Computed values

PET-OMat-S (machine-learned potential) predicts that orthorhombic Au1 Cu1 Sn1 Zr1 (space group Pmmm, #47) has a volume of 18.7 Å³ per atom. As measured, Nb1 O4 Y1 (C2/c) has a volume of 12.22 Å³/atom (diffraction). PBEsol+D3(BJ)-ATM gives cubic Nb1 O4 Y1 (space group F-43m, #216) a volume of 31.6 Å³ per atom. Experimentally, C1 N6 O1 (Pnma) at ambient pressure has a volume of 13.58 Å³/atom (150 K, diffraction). rVV10 predicts that orthorhombic C1 N6 O1 (space group Pnma, #62) (under an applied pressure of 8 GPa) has a volume of 10.2 Å³ per atom. LDA gives tetragonal Mg1 Sb4 Si2 Sn1 (space group I-4, #82) (remark: doubtful: it relaxed to a cell whose proportions differ from the given one's by over 8%) a volume of 29.5 Å³ per atom. r²SCAN predicts that trigonal S2 Se1 Y3 (space group P-3m1, #164) has a volume of 22.0 Å³ per atom. MACE-MPA-0 (machine-learned potential) predicts that CdHfO3 (space group R3c) has a volume of 13.0 Å³ per atom. MACE-MPA-0 (machine-learned potential) predicts that cubic Au7 Co1 (space group Fm-3m, #225) (remark: not the ground state) has a volume of 17.4 Å³ per atom. HSE gives low-temperature orthorhombic NaCN (space group Pmmn, #59) a volume of 16.2 Å³ per atom. SevenNet-l3i5 (machine-learned potential) predicts that MgTaAu2 (space group P4/mmm) has a volume of 17.8 Å³ per atom. HSE06+D3(BJ) predicts that GaBr (space group Cmcm) has a volume of 28.5 Å³ per atom. GGA-PBEsol predicts that Ag6As2O6SeS (space group R3) has a volume of 17.2 Å³ per atom. In the lab, unstrained MgGeO3 (C2/c) shows a volume of 10.88 Å³/atom (293 K, diffraction). r²SCAN predicts that post-perovskite MgGeO3 (space group Cmcm) (-1% biaxial strain in the (010) plane) has a volume of 9.0 Å³ per atom. As measured, Si (Ia-3) has a volume of 18.26 Å³/atom (diffraction). MS1 predicts that Si (space group Ia-3) has a volume of 18.3 Å³ per atom. OFR2 predicts that tetragonal Al1 Co2 Cu1 (space group I4/mmm, #139) has a volume of 11.4 Å³ per atom. r²SCAN predicts that tetragonal Al3 As5 In2 (space group I-4m2, #119) (under an applied pressure of 2 GPa) has a volume of 24.3 Å³ per atom. optB86b-vdW predicts that rhombohedral Ag1 S2 Sc1 (space group R-3m, #166) has a volume of 22.7 Å³ per atom.